First-principles data

According to r²SCAN, Mg4Mn3S6Se [R3m] (on the lattice of Mg4Hg3S6Se) has a maximum local spin moment of 4.491 Bohr magnetons.

According to HSE06, HfVSe2Te2 [P3m1] (at 1.5 GPa) has a maximum local spin moment of 1.841 Bohr magnetons.

According to HSE06, Ni$_{2}$Mo$_{3}$O$_{8}$ [P6$_{3}$mc, No. 186] (-1% equibiaxial strain in (0001)) (remark: doubtful: a label or description may not fit the structure that was computed) has a maximum local spin moment of 1.722 Bohr magnetons. When unstrained Ni2Mo3O8 (hexagonal, polar honeycomb M2Mo3O8 type, P63mc) is measured, the ordered moment is 1.47 μB (single crystal, for Ni, 2 K, single-crystal neutron diffraction).

At the GGA-PBEsol level, LaNiO6Br [P312] (spins parallel) shows a maximum local spin moment of 1.469 Bohr magnetons.

At the AM05 level, PbCoS$_{2}$ [P4/nmm, No. 129] (AFM, alternating (110) planes) (remark: doubtful) shows a maximum local spin moment of 0.000 Bohr magnetons.

According to optB88-vdW, beta-oxygen (O) (under 0.5 GPa pressure) has a maximum local spin moment of 1.000 Bohr magnetons.

At the GGA-PBEsol level, Li2CrBr5 [Cm] shows a maximum local spin moment of 2.884 Bohr magnetons.

According to GGA-PBEsol, Cd$_{3}$MnS$_{3}$Se [Amm2, No. 38] (+2% biaxial strain in (001), no Poisson relaxation) has a maximum local spin moment of 4.291 Bohr magnetons, an E$_{MCA}$ (positive: easy axis, negative: easy plane) of -0.001 meV/atom, a K$_{MCA}$ (> 0 for an easy axis) of -0.009 MJ/m³, a m$_{L}$ (most magnetic element) of 0.003 Bohr magnetons, a total energy per atom referenced to zero strain of 7.129 meV/atom and an avg. in-plane stress (+ = tension) of 2.299 GPa.

At the HSE06 level, CsCrSb$_{2}$S$_{7}$ [C2, No. 5] shows a maximum local spin moment of 2.970 Bohr magnetons.

According to PBEsol+SOC, CsRb$_{2}$IrO$_{4}$ [I$\bar{4}$m2, No. 119] has a maximum local spin moment of 0.793 Bohr magnetons and a maximum absolute local orbital moment of 0.016 Bohr magnetons.

At the PBEsol+U level, UNCl (uranium nitride chloride) [P4/nmm, No. 129] shows a maximum local spin moment of 2.000 Bohr magnetons.

According to PBEsol+D3(BJ), C$_{32}$H$_{22}$CuN$_{8}$O$_{4}$S$_{4}$ [P1, No. 1] (under 2 GPa pressure) has a maximum local spin moment of 0.315 Bohr magnetons.